formula; symmetry; case; functional; remark; result; experiment
InThMo2N5; Pm; -; r2SCAN; -; V/N 12.8 Å^3/atom; -
Lu₄TiN₅ (001) surface; I4/m; -; r2SCAN; -; work function Φ 2.10 eV; -
Ti₈C₄N₃; C2/m; -; r2SCAN; -; V/N 10.4 Å^3/atom; -
MgCu (110) surface; Pm3̄m; -; r2SCAN; -; surface energy γ 1.10 J/m^2; -
PdScTe₃; P6̄m2; ISPIN = 1; r2SCAN+rVV10; -; formation energy -0.84 eV/atom; -
chalcopyrite CuInSe₂; -; -; HSE06; -; computed band gap 0.78 eV; band gap = 0.98 eV (chalcopyrite)
Y₃SiH₄; P4/mmm; -; r2SCAN; -; formation energy -0.77 eV/atom; -
Li2MgCdHfO5; C2; -; the RPA on the volume (on r2SCAN's orbitals); -; V0 (RPA) 10.55 Å^3/atom; -
PtN2; Pa-3; -; r2SCAN; -; "ρ_calc 13.23 g/cm^3; decomposition energy ΔEd (compound minus competing phases) 359 meV per atom; E_coh 4.74 eV/atom"; -
CoPd₂Au₆Zn₉; P3̄1m; double counting: fixed, bands: r2scan, kelvin: 600; r2SCAN+DMFT at 600 K with a fixed double counting; -; magnetic-ion share of the DMFT DOS at the gap edge where that share is smaller (0 if gapless or if a wide band sets the gap) 0.00 %; -
LiBe₂AlP₂Se; P6₃; -; HSE06; -; computed direct band gap 2.93 eV; -
Ag₂AlSn₃Ge₃; P3̄m1; -; r2SCAN; -; V/N 25.0 Å^3/atom; -
CrFe₃As₃; C2/m; -; r2SCAN+rVV10; the magnetic order is undecided; magnetic moment 1.56 Bohr magnetons per atom; -
Au₄Cd₃Si; I4/mmm; -; r2SCAN+rVV10; -; V/N 19.4 Å^3/atom; -
Zn₉Fe₃N₈; P1̄; -; r2SCAN; -; "ρ_calc 6.33 g/cm^3; decomposition energy ΔEd (compound minus competing phases) 99 meV per atom; E_coh 3.24 eV/atom; density of states at the Fermi level 0.03 per eV per atom"; -
CoIrO3; P-1; -; r2SCAN+U; -; formation energy -1.00 eV/atom; -
Zr₃Ti₃MnSb₂ (101̄0) surface; P6̄2m; -; r2SCAN; -; surface energy γ 1.50 J/m^2; -
Ag₂RhSiSe₅; C2/m; -; r2SCAN+rVV10; -; "ρ_calc 5.77 g/cm^3; decomposition energy ΔEd (compound minus competing phases) 86 meV per atom; E_coh 3.70 eV/atom"; -
KFeO₂; C2/c; -; r2SCAN+U; -; formation energy -1.63 eV/atom; KFeO2 (Pbca): formation enthalpy = -691 kJ/mol (298 K, thermochemical tables)
chalcopyrite Ga₂SbAs; -; -; QSGW with the vertex; -; "bandgap Eg (QSGW + vertex) 1.20 eV; vertex-corrected QSGW direct band gap 1.20 eV"; GaAs0.5Sb0.5 (alloy, F-43m): band gap = 0.81 eV
SbC2N2F5; Cmcm; (010) surface; r2SCAN+rVV10; -; surface energy γ 0.13 J/m^2; -
Fe₈Al; R3̄; -; r2SCAN; -; V/N 11.9 Å^3/atom; -
SrCuZnF₇; Imma; -; r2SCAN; -; "ρ_calc 4.25 g/cm^3; decomposition energy ΔEd (compound minus competing phases) 21 meV per atom; E_coh 4.02 eV/atom"; -
PtTiF4; P21/c; -; r2SCAN+U; the magnetic order is undecided; magnetic moment 0.01 Bohr magnetons per atom; -
Zr₂S₅; P2₁/m; -; r2SCAN+rVV10; -; "ρ_calc 3.95 g/cm^3; decomposition energy ΔEd (compound minus competing phases) 8 meV per atom; E_coh 5.49 eV/atom"; Zr2S5 (phase not stated): density = 4.1 g/cm³
MgZn₂Te₃; P3₁; -; HSE06; -; computed band gap 2.55 eV; -
Zn₃MnVN₄; Cm; -; r2SCAN; -; magnetic moment 0.00 Bohr magnetons per atom; -
NbFe₂C₂; P1̄; -; r2SCAN+rVV10; -; formation energy 0.15 eV/atom; -
SrCaLu2O5; Pbam; -; r2SCAN; -; formation energy -3.50 eV/atom; -
Pt3S2; Pnnm; -; PBEsol; -; computed band gap 0.00 eV; -
MgNiAl5; Pmma; -; r2SCAN; -; "ρ_calc 3.19 g/cm^3; decomposition energy ΔEd (compound minus competing phases) 17 meV per atom; E_coh 3.70 eV/atom; density of states at the Fermi level 0.30 per eV per atom"; -
AlHfF7; P-1; -; r2SCAN+rVV10; -; V/N 11.3 Å^3/atom; -